{"formula": "chalcopyrite zinc germanium arsenide", "case": "(110)-plane biaxial strain: +1.2%", "xc": "HSE06", "volume [Å³/atom]": 23, "measured": "unstrained ZnGeAs2 (I-42d): volume = 22.40 Å³/atom (diffraction)"}
{"formula": "η-manganese(II) nitride", "xc": "LDA", "density of states within about 0.4 eV of the Fermi level [states/eV per atom]": 0.457, "largest spin moment on one atom [μB]": 3.508, "measured": "ordered moment = 3.4 μB (for Mn, 11 K, neutron powder diffraction)"}
{"formula": "powellite (calcium molybdate)", "xc": "r2SCAN", "lattice constant a [Å]": 5.226, "lattice constant c [Å]": 11.38, "density [g/cm³]": 4.274, "mean distance to the nearest neighbour [Å]": 1.888, "mean distance from Ca to its 8 nearest neighbours [Å]": 2.454, "measured": "a = 5.23, c = 11.44 Å, density = 4.35 g/cm³"}
{"formula": "ordered AlAs0.8Sb0.2", "sg": "I-4", "case": "+1.6% uniaxial strain parallel to [001]", "xc": "PET-MAD-S 1.6 (machine-learned potential)", "volume [Å³/atom]": 24}
{"formula": "CdBeRb2As2", "sg": "P-4m2", "xc": "r2SCAN", "volume [Å³/atom]": 27}
{"formula": "D1a Cu4Ti", "xc": "TM", "formation energy [eV/atom]": -0.1, "measured": "Cu4Ti (Pnma): formation enthalpy = -27.65 kJ/mol (calorimetry)"}
{"formula": "CaRh3InGe", "sg": "P-6m2", "xc": "PET-OMAD-S (machine-learned potential)", "remark": "without LO-TO splitting", "highest zone-center phonon [cm-1]": 274}
{"formula": "Pb2Fe", "sg": "P42/mnm", "xc": "r2SCAN", "remark": "not the ground state", "volume [Å³/atom]": 27}
{"formula": "HfSi3CGe3", "sg": "R3m", "xc": "r2SCAN", "density [g/cm³]": 5.200, "mean distance to the nearest neighbour [Å]": 2.235, "lattice constant a [Å]": 3.825, "lattice constant c [Å]": 37.26, "mean distance from the Hf site to its 3 nearest neighbours [Å]": 2.245}
{"formula": "Fr4ZnAs2", "sg": "R-3m", "xc": "PBEsol", "volume [Å³/atom]": 45}
{"formula": "FePO", "sg": "P21/c", "xc": "mTASK", "largest spin moment on one atom [μB]": 1.291}
{"formula": "Bi2Ni2LaMg", "sg": "P-3m1", "xc": "WC", "density of states within about 0.2 eV of the Fermi level [states/eV per atom]": 0.602}
{"formula": "Na2KPOS3", "sg": "Cm", "xc": "HSE06", "bulk modulus [GPa]": 24}
{"formula": "tantalum digermanide", "sg": "P6222", "case": "shear strain of +1.5% between the [0001] and [1-100] directions", "xc": "r2SCAN", "lowest optical phonon at the zone centre (negative if imaginary) [cm⁻¹]": 73.36}
{"formula": "ordered Ge0.25Si0.75O2", "sg": "P2/m", "xc": "PBEsol", "shear modulus (Hill average) [GPa]": 187.3, "Young's modulus (Hill average) [GPa]": 458.8, "Poisson's ratio (Hill average)": 0.224, "longitudinal speed of sound in a polycrystal [km/s]": 10.50, "transverse speed of sound in a polycrystal [km/s]": 6.259}
{"formula": "RuCoNb4Ta4", "sg": "Cmmm", "xc": "r2SCAN+rVV10", "calculated band gap [eV]": 0.0}
{"formula": "NaCl-type scandium monoselenide", "case": "(001)-plane biaxial strain: -1%", "xc": "MACE-MPA-0 (machine-learned potential)", "volume [Å³/atom]": 20, "measured": "unstrained ScSe (Fm-3m): volume = 20.09 Å³/atom (diffraction)"}
{"formula": "LiKS", "sg": "P4/nmm", "xc": "PET-OMAD-S (machine-learned potential)", "elastic constant C44 [GPa]": 16.10, "Poisson's ratio (Hill average)": 0.242, "longitudinal speed of sound in a polycrystal [km/s]": 5.079, "transverse speed of sound in a polycrystal [km/s]": 2.964, "elastic Debye temperature [K]": 354.9}
{"formula": "V6Pd2CuAu", "sg": "Amm2", "xc": "r2SCAN", "density [g/cm³]": 9.356, "mean distance to the nearest neighbour [Å]": 2.571, "lattice constant a [Å]": 4.268, "lattice constant b [Å]": 4.272, "lattice constant c [Å]": 15.17, "mean distance from Cu to its 14 nearest neighbours [Å]": 2.841}
{"formula": "Mg5CaSe6", "sg": "C2/m", "case": "pressurized to 8 GPa", "xc": "PBEsol", "volume [Å³/atom]": 19}
{"formula": "AgRh2Zr", "sg": "P4/mmm", "xc": "PBEsol", "elastic constant C13 [GPa]": 166.9, "elastic constant C33 [GPa]": 282.9, "elastic constant C44 [GPa]": 116.6, "Poisson's ratio (Hill average)": 0.305, "longitudinal speed of sound in a polycrystal [km/s]": 5.440, "transverse speed of sound in a polycrystal [km/s]": 2.880}
{"formula": "ordered Mg0.75Zn0.25O", "sg": "Pmmm", "case": "+2.4% biaxial strain parallel to (001), zero out-of-plane strain", "xc": "HSE06+BSE", "refractive index at 589 nm with excitons": 1.953}
{"formula": "V2MnO4", "sg": "Fd-3m", "case": "at the lattice parameters of ZnV2O4", "xc": "PBEsol", "lowest optical phonon at the zone centre (negative if imaginary) [cm⁻¹]": -159.2}
{"formula": "ZnHg3STe3", "sg": "R3m", "xc": "r2SCAN", "lattice constant a [Å]": 8.903, "lattice constant c [Å]": 10.88, "density [g/cm³]": 7.219, "mean distance to the nearest neighbour [Å]": 2.583}
{"formula": "rock-salt hafnium carbide", "sg": "Fm-3m", "xc": "SCAN", "volume [Å³/atom]": 12}
{"formula": "W2TaS4", "sg": "C2/m", "case": "at the lattice parameters of VW2S4", "xc": "r2SCAN", "mean distance to the nearest neighbour [Å]": 2.432, "mean distance from the Ta site to its 6 nearest neighbours [Å]": 2.493}
{"formula": "barium hafnium sulfide", "sg": "Cmmm", "xc": "HSE06", "volume [Å³/atom]": 25}
{"formula": "Mg3GeO", "sg": "Imma", "xc": "r2SCAN", "volume [Å³/atom]": 15}
{"formula": "Zr2SbS", "sg": "R3m", "case": "at the lattice parameters of Ti2SbS", "xc": "PBEsol", "resistivity from phonons at 300 K (in the basal plane) [μΩ cm]": 15.97, "resistivity from phonons at 300 K (along c) [μΩ cm]": 15.01, "electron-phonon coupling constant λ": 0.423, "electrons' mean free path at 300 K [nm]": 7.762}
{"formula": "CaAuAs", "sg": "P-6m2", "xc": "r2SCAN+D3(BJ)-ATM+SOC", "volume [Å³/atom]": 22}
{"formula": "Pb3Sn2SeTe4", "sg": "R3m", "xc": "r2SCAN+rVV10", "volume [Å³/atom]": 32}
{"formula": "dipotassium disulfide", "sg": "P63/mmc", "xc": "r2SCAN+D3(BJ)", "mean electronic relative permittivity": 3.190, "long-wavelength refractive index (mean over directions)": 1.786}